Benchmark for NiSeO4 (Cmcm)

Density
- calculated, r²SCAN: 4.82 g/cm³
- calculated, GGA-PBE: 4.61 g/cm³
- calculated, PBE+U: 4.49 g/cm³
- calculated, r2SCAN+rVV10: 4.91 g/cm³
- calculated, r2SCAN+U: 4.77 g/cm³
- calculated, r2SCAN+U+rVV10: 4.87 g/cm³
- experiment: 4.808 g/cm³ (NiSO4 type, 298 K, X-ray density, X-ray powder diffraction)

Néel temperature
- calculated, r2SCAN+U: 26 K
- experiment: 27 K (orthorhombic)

Volume
- calculated, r2SCAN+U+rVV10: 11.47 Å³/atom
- calculated, r²SCAN: 11.58 Å³/atom
- calculated, GGA-PBE: 12.11 Å³/atom
- calculated, r2SCAN+rVV10: 11.36 Å³/atom
- calculated, r2SCAN+U: 11.69 Å³/atom
- calculated, PBE+U: 12.44 Å³/atom
- experiment: 11.58 Å³/atom (diffraction)